compound & space group & theory & atomic volume [Å³ per atom] & experimental value \\
\hline
Li$_3$NbO$_4$ & Pmmn, No. 59 & LDA & 10.0 & Li3NbO4 (C2/m): volume 9.39 Å³/atom (20 K, diffraction) \\
Li2CoP2 & P-4m2 & r²SCAN & 15.4 & - \\
ordered Sr$_{0.5}$Ca$_{0.5}$Se$_{0.5}$S$_{1.5}$ & C2, No. 5 & HSE06+D3 & 22.2 & - \\
ZnSi$_3$P$_2$ & Imm2, No. 44 & r²SCAN & 19.2 & - \\
LuRhC$_2$ & Amm2, No. 38 & r²SCAN+rVV10 & 12.5 & - \\
Sr$_2$CdO$_2$Cl$_2$ & C2/m, No. 12 & r²SCAN & 21.7 & - \\
SrCaTl4In2 & I4/mmm & r²SCAN & 28.4 & - \\
double perovskite La$_2$MgZrO$_6$ & - & PBEsol & 13.1 & - \\
SrB$_2$H$_6$ & R3m, No. 160 & optB86b-vdW & 10.2 & - \\
Na3Be4As4 & P-6m2 & PBE & 20.8 & - \\
TlInBr2 & Pmma & optB86b-vdW & 32.6 & - \\
NaCu$_3$Te$_2$ & R$\bar{3}$m, No. 166 & r²SCAN & 20.6 & - \\